Calculated properties

HSE06 gives LuAuO (P4/nmm) (on the lattice of LaAuO) a theoretical band gap of 0.00 eV. GLLB-SC predicts that Ga4AlAs3N2 (C2, #5) (at 12 GPa) has a theoretical band gap of 1.62 eV. As measured, PbHfO3 (perovskite, Pbam) has a band gap of 3.4 eV (optical measurement). MS2 gives lead hafnate (P2_1/m, #11) a theoretical band gap of 2.38 eV. WC predicts that Cs3SbTe3 (R3m) has a theoretical band gap of 1.09 eV. DD-r2SCANH gives RbK2P (Fm-3m, #225) a theoretical band gap of 2.08 eV. Experiment gives unstrained BeGeN2 (Pmc21) a band gap of 4.9 eV (powder, diffuse reflectance). TM predicts that chalcopyrite BeGeN2 (-0.8% biaxial strain in the (100) plane) has a theoretical band gap of 3.12 eV. HSEsol predicts that ordered HgS0.25Te0.75 (R3m, #160) has a theoretical band gap of 0.00 eV. In the lab, Al0.2Ga0.8N (alloy, wurtzite, P63mc) shows a band gap of 3.88 eV (film, 295 K, optical transmission). OFR2 gives ordered Al0.2Ga0.8N (I4/m, #87) a theoretical band gap of 1.17 eV. Experimentally, Ga0.75In0.25Sb (alloy, F-43m) has a band gap of 0.5 eV (polycrystal, 300 K, electrical and optical). LDA predicts that InGa3Sb4 (P-43m) has a theoretical band gap of 0.00 eV. PBEsol predicts that ordered CdSe0.5S0.5 (P-4m2, #115) (2 + 2 superlattice) has a theoretical band gap of 0.68 eV. PBEsol predicts that Ga2AlP2As (I-4m2, #119) has a theoretical band gap of 1.34 eV. r2SCANh gives GaAl3P2Sb2 (R3m) a theoretical band gap of 0.64 eV. AM05 gives Rb2LiRhBr6 (P-3m1, #164) (+2% uniaxial strain along [11-20]) a theoretical band gap of 1.32 eV. GW (G0W0 from HSE06) predicts that CdZn2Se3 (P3m1, #156) (at 1.5 GPa) has a theoretical band gap of 2.30 eV. DD-r2SCANH gives ordered Hf0.5Zr0.5O2 (P2/c, #13) a theoretical band gap of 6.94 eV. HSE06 predicts that Ac2NOCl (I-4m2, #119) has a theoretical band gap of 1.80 eV. r2SCAN gives TaMoW2 (Fm-3m) a theoretical band gap of 0.00 eV. LDA+U gives La2GaCoO6 (R-3, #148) (on the lattice of La2InGaO6) a theoretical band gap of 0.94 eV. r2SCAN+SOC gives RuPb (Pm-3m, #221) (on the lattice of RuSn) a theoretical band gap of 0.00 eV. As measured, unstrained GaN (cubic, F-43m) has a band gap of 3.3 eV. PBEsol gives zinc blende gallium(III) nitride (-2.4% biaxial strain in the (001) plane, other dimensions held) a theoretical band gap of 2.01 eV. WC predicts that ordered Ge0.25Si0.75 (Pmm2, #25) (remark: doubtful: the gap is so narrow that the bands may be crossed or inverted) has a theoretical band gap of 0.13 eV. HSE06 gives TaW3Mo4 (Pmmm, #47) a theoretical band gap of 0.00 eV. PBE0-1/3 predicts that Hg3ZnTe4 (Pm) (-1.2% uniaxial strain along [100]) has a theoretical band gap of 1.58 eV. r2SCAN gives Y4ZrAl5 (P4/mmm, #123) a theoretical band gap of 0.00 eV. optB86b-vdW gives LiAu2SbS4 (I-4, #82) a theoretical band gap of 0.00 eV. HSE06 predicts that Sc2NiAs (Amm2, #38) (-1% biaxial strain in the (001) plane) has a theoretical band gap of 0.00 eV. vdW-DF-cx predicts that SrAg2Al (R3m) (on the lattice of SrAg2Zn) has a theoretical band gap of 0.00 eV. HSE06 gives La2PtAgZn4 (Amm2) a theoretical band gap of 0.00 eV. r2SCAN gives Ca2AuZn2 (Immm, #71) a theoretical band gap of 0.00 eV. HSE06 gives NbRuIrCo (Pmmm, #47) a theoretical band gap of 0.00 eV. r2SCAN gives MgHgO2 (R-3m) (at 4 GPa) a theoretical band gap of 2.21 eV. HSE06 gives CuAu2In4 (R-3m, #166) a theoretical band gap of 0.00 eV.